In4BP5 in R3m
functional: DFT (LDA)
DOS near EF (about ±0.2 eV): 0.032 states/eV per atom

Ba4Zn6TlInSn8 in I-42m
functional: r2SCAN+SOC
remark: doubtful
DOS near EF (about ±0.4 eV): 0.224 states/eV per atom

Sr3RuO6 in R-3
functional: AM05
remark: doubtful: the average over energy may be far from the value at the Fermi level itself, and can even change the other way
DOS near EF (about ±0.4 eV): 0.424 states/eV per atom

ordered In0.6Al0.4P in R3m, biaxially strained by -3% in the (11-20) plane
functional: DFT (r2SCAN)
theoretical energy band gap: 1.03 eV
lab value: In0.6Al0.4P (alloy, P63mc): band gap = 2.23 eV (nanostructure, 300 K, photoluminescence)

SbTeSe4 in C2/c, biaxially strained by +1.5% in the (001) plane
functional: rev-vdW-DF2
V/N: 27.2 Å3/atom

MoNi3 in Pmmn, +2.4% biaxial strain in the (001) plane
functional: EAM (force field)
energy difference ΔE with respect to the unstrained lattice: 7.401 meV per atom
average of the two in-plane principal stresses (tension taken as positive): 3.977 GPa

Rb2Na2Pb4SbAs3 in Cm, +2% biaxial strain in the (001) plane
functional: MS0
theoretical energy band gap: 0.33 eV

Ga7AlTe3Se5 in P3m1
functional: DFT (r2SCAN)
conduction-band effective mass: 0.53 m_0

Ta5VPt2 in P-4m2, ferromagnetic (001) sheets with alternating magnetization
functional: DFT (PBEsol)
V/N: 16.4 Å3/atom

Ag2HfSeO6 in R3
functional: DFT (PBEsol)
strong optical absorption onset E_onset at 10 μm⁻¹: 1.531 eV
optical reflectivity at a wavelength of 589 nm: 20.66 %
index of refraction at 589 nm: 2.234
optical constant k at λ = 589 nm: 0.897
index of refraction at 193 nm: 2.162
optical constant k at λ = 193 nm: 0.859

ordered Cs1.5Na1.5Bi in P3m1
functional: DFT (PBEsol)
V/N: 43.7 Å3/atom

LaLuO3 in Pnma, -1.2% biaxial strain in the (100) plane
functional: DFT (PBEsol)
harmonic mean of the directional hole effective masses: 1.073 m_0
energy difference ΔE with respect to the unstrained lattice: 3.619 meV per atom
average of the two in-plane principal stresses (tension taken as positive): -3.057 GPa